compound & space group & system & functional & remark & result & lab value \\
\hline
Al$_3$Ga$_4$P$_3$As$_4$ & Imm2, no. 44 & - & revTPSS & - & effective mass of electrons 0.31 m_0 & - \\
Pt2Si3 & P-4c2 & - & r2SCAN meta-GGA & - & lattice constant a 5.970 Å; lattice parameter c 8.692 Å; volumetric mass density 10.17 g/cm³; average nearest-neighbor distance ⟨d$_{NN}$⟩ 2.471 Å & - \\
Pd$_2$B & I4/mcm, no. 140 & - & DFT (PBEsol) & - & volume 11.5 A^3/atom & Pd2B (Pnnm): volume 12.47 Å³/atom (diffraction) \\
In$_3$Se$_4$ & R$\bar{3}$m, no. 166 & at p = 3 GPa & HSE06+D3(BJ) & - & volume 22.8 A^3/atom & - \\
CaGeS$_2$ & Fd$\bar{3}$m, no. 227 & - & vdW-DF3-opt2 & - & effective mass of electrons 0.34 m_0 & - \\
AgAu$_5$Sb & P4/mmm, no. 123 & biaxial ε$_∥$ = -1.5%, (100) plane & r2SCAN meta-GGA & - & near-Fermi-level density of states (DOS, window half-width ≈ 0.2 eV) 0.377 states/eV per atom; strain-induced change in total energy 2.082 meV/atom; average in-plane normal stress (+ tensile, − compressive) -1.083 GPa & - \\
PdNiBaP$_4$ & I$\bar{4}$m2, no. 119 & uniaxially strained by -1.5% along [100] & HSEsol & - & near-Fermi-level density of states (DOS, window half-width ≈ 0.2 eV) 0.221 states/eV per atom; strain-induced change in total energy 0.985 meV/atom; σ$_{uniaxial}$ (tensile > 0) -0.936 GPa & - \\
GaIn$_2$BNP$_3$ & P1, no. 1 & biaxial ε$_∥$ = -1%, (010) plane & evGW@r2SCAN & - & calculated energy band gap 0.68 eV & - \\
GaInZnSe$_3$Te & P1, no. 1 & P1 configuration, 67% heteroatomic pairs & evGW@r2SCAN & - & calculated energy band gap 2.22 eV & - \\
Bi$_5$Ir$_5$Ta$_4$ & I$\bar{4}$, no. 82 & - & revM11 & - & calculated smallest valence-to-conduction band gap at the same k-point 5.747 eV & - \\
CuNi$_4$Pt$_3$ & I4/mmm, no. 139 & at p = 5 GPa & HSE06 hybrid DFT & - & calculated energy band gap 0.00 eV & - \\
AlCuPd$_2$ & P4/mmm, no. 123 & - & r2SCAN+rVV10 & - & volume 13.4 A^3/atom & - \\
triclinic CaGe$_2$O$_5$ & - & - & evGW0@r2SCAN & - & calculated energy band gap 5.44 eV & - \\
AgRbC$_2$N$_2$ & R$\bar{3}$m, no. 166 & - & r2SCAN meta-GGA & - & volume 26.9 A^3/atom & - \\
Ni$_4$FePt$_3$ & Pmm2, no. 25 & - & MACE-MPA-0 (machine-learned potential) & - & Voigt–Reuss–Hill shear modulus 80.04 GPa; aggregate Young's modulus Y (VRH) 213.6 GPa; ν$_{VRH}$ 0.334; longitudinal sound speed in the polycrystalline material 4.807 km s⁻¹; polycrystalline shear wave velocity 2.398 km s⁻¹; Debye temperature from elastic constants 340.1 K & - \\
Y$_2$C$_3$N$_6$ & C2/m, no. 12 & uniaxially strained by -1% along [010] & DFT (PBEsol) & - & effective mass of electrons 0.78 m_0 & - \\
double perovskite AgCs$_2$AsCl$_6$ & - & in the Cs$_2$AgSbCl$_6$ lattice & MS-B86bl & - & calculated smallest valence-to-conduction band gap at the same k-point 2.503 eV & - \\
Zn2In2S2Se3 & P-3m1 & - & PET-MAD-S 1.6+D3(BJ) (machine-learned potential) & - & formation energy per atom -0.70 eV per atom & - \\
Cu$_2$Pd$_7$ & C2/m, no. 12 & - & HSE06 hybrid DFT & - & calculated energy band gap 0.00 eV & - \\
K2PtI6 & P4/mnc & - & DFT (PBEsol) & doubtful & relative permittivity ε$_r$ (electronic contribution, averaged over directions) 7.434; n$_∞$ (orientational average) 2.727 & - \\
Ce2Se2BrCl & P-4m2 & +2% uniaxial strain along [001], other dimensions held & DFT (PBEsol) & - & magnetic moment 0.33 μB/atom & - \\
Ca$_2$WInO$_6$ & Fm-3m, cubic & external pressure of 6 GPa & TM & - & volume 12.8 A^3/atom & - \\
Nb$_5$B$_6$ & Cmmm, no. 65 & biaxial ε$_∥$ = -2.4%, (100) plane & r2SCAN meta-GGA & - & near-Fermi-level density of states (DOS, window half-width ≈ 0.4 eV) 0.247 states/eV per atom; strain-induced change in total energy 25.05 meV/atom; average in-plane normal stress (+ tensile, − compressive) -16.35 GPa & - \\
C3GeSi10 & R3m & - & DFT (PBEsol) & - & volume 15.6 A^3/atom & - \\
Y$_2$S$_3$ & Ia$\bar{3}$, no. 206 & - & DFT (PBEsol) & - & hole conductivity effective mass (directional harmonic mean) 0.770 m_0 & - \\
Hf2RhNi3Al2 & P3m1 & - & r2SCAN meta-GGA & - & volumetric mass density 9.753 g/cm³; average nearest-neighbor distance ⟨d$_{NN}$⟩ 2.506 Å; lattice constant a 4.073 Å; lattice parameter c 8.175 Å; ⟨d⟩ from the Rh site to its 11 NNs 2.684 Å & - \\
AlIn$_3$GaN$_5$ & R3m, no. 160 & -2.25% [11$\bar{2}$0] uniaxial strain, lateral dimensions fixed & r2SCAN meta-GGA & - & strain-induced change in total energy 5.881 meV/atom; σ$_{uniaxial}$ (tensile > 0) -6.227 GPa & - \\
C$_{12}$H$_{36}$Br$_2$P$_4$Tc & I$\bar{4}$2m, no. 121 & at p = 3 GPa & HSE06 hybrid DFT & - & magnetic moment 0.02 μB/atom & - \\
UNi2Si2 & P4/nmm & - & HSE06 hybrid DFT & not the ground state; doubtful: it includes the strain energy of another functional's geometry & formation energy per atom -0.83 eV per atom & - \\
Ge2Sn3ZnO6 & P4mm & at 2 GPa & DFT-LDA & - & calculated smallest valence-to-conduction band gap at the same k-point 1.165 eV & - \\
GaLu$_4$Cd$_3$ & P4/mmm, no. 123 & - & r2SCAN meta-GGA & - & formation energy per atom -0.40 eV per atom & - \\
Al$_2$Ga$_3$V$_3$ & Pmmm, no. 47 & - & DFT (PBEsol) & - & lowest optical phonon frequency at Γ (imaginary shown as negative) 117.8 cm-1 & - \\